{"formula": "LaAs2FeO6", "sg": "R3, no. 146", "case": "in the LaSb2FeO6 lattice", "xc": "DFT (PBE)", "largest spin moment on one atom [μB]": 3.901}
{"formula": "sodium lanthanum titanate", "sg": "Fm-3m, no. 225", "xc": "DFT (PBE)", "formation energy [eV per atom]": -3.02}
{"formula": "CoPt2NiSi4", "sg": "Pm, no. 6", "case": "(010) plane strained biaxially by -3%, remaining dimensions unchanged", "xc": "DFT (r2SCAN)", "mean distance to the nearest neighbour [Å]": 2.279, "shortest distance from Pt to its first shell of neighbours [Å]": 2.384, "longest distance from Pt to its first shell of neighbours [Å]": 2.835}
{"formula": "bismuth tellurochloride", "sg": "P63mc, no. 186", "xc": "PBE+D3(BJ)", "theoretical band gap [eV]": 1.19, "observed": "band gap = 0.7 eV (polar hexagonal layered, optical spectroscopy)"}